First-principles data

Experimentally, bulk SnCaO3 (R-3) has a band gap of 4.4 eV (powder, optical absorption). At the r²SCAN+rVV10+SOC level, the (10-11) facet of rhombohedral SnCaO3 in R-3 (slab thickness = 13.6 Å) shows a calculated band gap of 2.7 eV.
At the SevenNet-l3i5 (machine-learned potential) level, orthorhombic Mg4Ba4As3PO2 in Amm2 shows a volume of 24 Å³/atom.